Computed values

[r²SCAN] VMoPt4Si6 (Pm), neutral vanadium antisite on the platinum site (site 3 of 4), calculated in a cell of 24 atoms: density of states within about 0.4 eV of the Fermi level = 0.313 states/eV per atom
[r²SCAN] Al5P2As2Sb (Cm), tellurium-for-phosphorus substitution (Te_P) (site 1 of 2), substituted fraction x = 1/10: substitution energy = 1.5 eV
[rev-vdW-DF2] TiNb2Ru3 (P4/mmm), (101) surface, 11.6 Å film: density of states within about 0.2 eV of the Fermi level = 0.695 states/eV per atom
[HSE06] SrPtAuSn2, (100) thin film, thickness: approx. 9 Å, indexing: ordered cell, substitution: Ge for outermost Sn (remark: doubtful): density of states within about 0.2 eV of the Fermi level = 0.442 states/eV per atom
[HSE06] ZrAu2, (100) film, about 7 Å thick: calculated band gap = 0.0 eV
[PBEsol] MgIrZn (I4mm), (110) surface, 13.3 Å film: work function = 4.4 eV
[PET-OMAD-S (machine-learned potential)] KCl: longitudinal speed of sound in a polycrystal = 3.899 km/s, transverse speed of sound in a polycrystal = 2.194 km/s, elastic Debye temperature = 232.9 K; vs experimental value: longitudinal speed of sound 3.92 km/s (300 K, isotropic average from single-crystal constants), transverse speed of sound 2.175 km/s (295 K, Voigt-Reuss-Hill average of measured elastic constants), Debye temperature 233 K (from elastic constants at 0 K)
[HISS] Ca2AlF8 (C2/m), (100) surface, 4.4 Å film (remark: doubtful: the average over energy may be far from the value at the Fermi level itself, and can even change the other way): density of states within about 0.2 eV of the Fermi level = 0.499 states/eV per atom
[HSE06] zinc-blende AlP (F-43m): calculated widest gap near the Fermi level = 2.356 eV, calculated gap between filled and empty levels = 2.356 eV; vs experimental value: band gap 2.45 eV (300 K, indirect absorption edge)
[EAM (force field)] Ti3MoNi2 (P4/mmm) (remark: doubtful: it relaxed to a cell whose proportions differ from the given one's by over 8%): elastic constant C44 = 88.01 GPa, Poisson's ratio (Hill average) = 0.319, longitudinal speed of sound in a polycrystal = 5.659 km/s, transverse speed of sound in a polycrystal = 2.915 km/s, elastic Debye temperature = 393.5 K
[r²SCAN] TiCrC2 (P6_3/mmc), silicon-for-carbon substitution (Si_C), substituted fraction x = 1/16: density of states within about 0.4 eV of the Fermi level = 0.332 states/eV per atom
[HSE06] ScTe4, (100) film, about 13 Å thick, with Se for the outermost Te: calculated band gap = 0.0 eV
[BEEF-vdW] SrAg2Zn2 (P4/nmm), (100) surface, 8.9 Å film (remark: doubtful: it includes the strain energy of another functional's geometry): surface energy = 0.7 J/m2
[r²SCAN+rVV10] CrGeO4 (I4_1md), (110) surface, film thickness 4.4 Å (remark: doubtful: it includes the strain energy of another functional's geometry): surface energy = 1.5 J/m2
[r²SCAN] HfZrTi4N6 (P3m1), oxygen-for-nitrogen substitution (O_N) (site 2 of 6), substituted fraction x = 1/24: density of states within about 0.4 eV of the Fermi level = 0.393 states/eV per atom
[r²SCAN] InAlBSb3 (Imm2): lattice constant a = 4.182 Å, lattice constant b = 4.200 Å, lattice constant c = 18.57 Å